Calculated properties

With mBEEF, we obtain for a neutral Mo monovacancy in NbWMo2Si8 (space group I4/mmm) (24-site supercell, all Δμ = 0 relative to the elemental phases) a defect formation energy of 4.41 eV.
With v2-sregTM, we obtain for a neutral Al monovacancy in CrAl (space group P4/nmm) (supercell size: 32 atoms) a mean density of states in a window of roughly ±0.4 eV centred on EF of 0.666 states/eV per atom.
With PET-MAD-S 1.6 (machine-learned potential), we obtain for Y4AlZn5 (space group Amm2) a transverse acoustic velocity vT in polycrystalline form of 2.500 km/s and a θD from elastic constants of 297.6 K.
With TM, we obtain for substitutional In on the Tl site in Rb2NaTlF6 (space group Fm-3m) (1 out of 4) (remark: doubtful: it includes the strain energy of another functional's geometry) a ΔE_sub of -2.99 eV.
Calculations on Sc5PdGa4 (space group P4/mmm) with BEEF-vdW (remark: doubtful: it includes the strain energy of another functional's geometry) yield a ΔEf of -0.64 eV per atom.
With hybrid DFT (HSE06), we obtain for the (001) surface of SnGe2 (space group Imma) (12.0 Å film, hydrogen-capped) an IP of 4.51 eV.
Calculations on CsBeBr3 (space group Cmc21) with hybrid DFT (HSE06) yield a calculated max. energy gap near EF of 5.841 eV and a calculated energy gap between occupied and unoccupied states of 5.841 eV.
Calculations on MnSbS2Cl (space group Pnma) with hybrid DFT (HSE06) (remark: not the ground state) yield a calculated max. energy gap near EF of 2.160 eV, a calculated energy gap between occupied and unoccupied states of 2.160 eV and a max. atomic spin moment ms of 4.568 Bohr magnetons.
Calculations on Ti2TaNbCo4Al4 (space group Cm) with PET-OMat-S (machine-learned potential) yield a transverse acoustic velocity vT in polycrystalline form of 3.154 km/s and a θD from elastic constants of 434.2 K.
Calculations on substitutional Ba on the Cs site in Cs2CaF4 (space group I4/mmm) (1 out of 10) with r2SCAN+D3(BJ)-ATM+SOC (remark: doubtful: it includes the strain energy of another functional's geometry) yield a ΔE_sub of 0.98 eV.
Calculations on the Ti4WCo3(110) surface (space group P4/mmm) (6.4 Å thin film) with hybrid DFT (HSE06) (remark: doubtful: it includes the strain energy of another functional's geometry) yield a surface energy σ of 2.32 J/m^2.
With HSE12s, we obtain for Ta4MoCr (space group P4/mmm) a mean density of states in a window of roughly ±0.4 eV centred on EF of 0.853 states/eV per atom.
With DFT (r2SCAN), we obtain for a neutral Sc vacancy (site 2 of 2) in Sc8GeAs5 (space group I-4) (28-atom cell, from the pure elements) a defect formation energy of 1.41 eV.
With DFT (PBEsol), we obtain for the MnIr5(010) surface (space group Cmmm) (11.4 Å thin film) a mean distance to the closest neighbouring atom of 2.601 Å, a geometric slab thickness excluding atomic radii of 9.237 Å and a min. internuclear distance of 2.560 Å.
Calculations on Ba6Se5 (space group C2/m) with SOGGA11 yield a ΔEf of -1.78 eV per atom.
Calculations on substitutional Te on the Se site (site 2 of 3) in a sheet of PtSSe (1 out of 9) with SevenNet-0 (machine-learned potential) yield a ΔE_sub of -0.11 eV.
Calculations on the (11-20) surface of CaSn2Te3 (space group P-3m1) (4.5 Å film) with HISS (remark: doubtful: it includes the strain energy of another functional's geometry) yield a surface energy σ of 0.21 J/m^2.
Calculations on substitutional Ge on the In site in In2SnO5 (space group Cmcm) (1 out of 8) with SOGGA11 (remark: doubtful: it includes the strain energy of another functional's geometry) yield a ΔE_sub of 1.41 eV.
With DFT (PBEsol), we obtain for AlInGa2O6 (space group P31) an electron band mass of 0.35 m_e.
With MVS, we obtain for Al4As3Sb (space group Amm2) a calculated max. energy gap near EF of 1.644 eV and a calculated energy gap between occupied and unoccupied states of 1.644 eV.
Calculations on substitutional Cd on the Mg site (next to 1 Mg, 3 Ru and 12 Zn) in Mg3RuZn8 (space group P3m1) (1 out of 9) with r2SCAN+SOC yield a mean density of states in a window of roughly ±0.4 eV centred on EF of 0.236 states/eV per atom.
With PET-MAD-S 1.6 (machine-learned potential), we obtain for Hf5W (space group Cmmm) a cell volume per atom of 21.1 Å^3/atom.
Calculations on the (110) surface of Sc4PtIn3 (space group P4/mmm) (9.1 Å film) with hybrid DFT (HSE06) (remark: doubtful: it includes the strain energy of another functional's geometry) yield a surface energy σ of 1.00 J/m^2.
With DFT (PBEsol), we obtain for PbTe (lead telluride) (space group P63/mmc) a cell volume per atom of 33.7 Å^3/atom. In the lab, PbTe (Fm-3m) shows a volume of 29.18 Å³/atom (diffraction).
With HISS, we obtain for MgZnSeTe (space group R3m) a calculated max. energy gap near EF of 2.870 eV and a calculated energy gap between occupied and unoccupied states of 2.870 eV.
With hybrid DFT (HSE06), we obtain for the (10-10) surface of PdNi2Au3Sn6 (space group P-3m1) (3.6 Å film) (remark: doubtful) a work function φ of 4.45 eV.
Calculations on Hg substituting for Cd (4-fold site) in Cd2OS (space group Pnma) (1 in 16) with DFT (r2SCAN) yield a ΔE_sub of 1.51 eV.
With MACE-MPA-0 (machine-learned potential), we obtain for the EuRh2Ge2(100) surface (space group I4/mmm) (4.1 Å thin film) a surface energy σ of 1.22 J/m^2.
With DFT (r2SCAN), we obtain for WRu2Ir (space group Cmcm) a bulk elastic modulus of 353 GPa.
Calculations on the InAl3PAs3(11-20) surface (space group R3m) (6.1 Å thin film) with PET-OMAD-S (machine-learned potential) yield a surface energy σ of 0.79 J/m^2.
Calculations on neutral B in an interstitial position in Sc2Rh5P2 (space group P4/mmm) (36-site supercell, all Δμ = 0 relative to the elemental phases) with vdW-DF3-opt1 (remark: doubtful: it includes the strain energy of another functional's geometry) yield a defect formation energy of 0.74 eV.
With DFT (PBEsol), we obtain for the Ti2TaMn3(110) surface (space group P4/mmm) (6.3 Å thin film) a work function φ of 4.70 eV.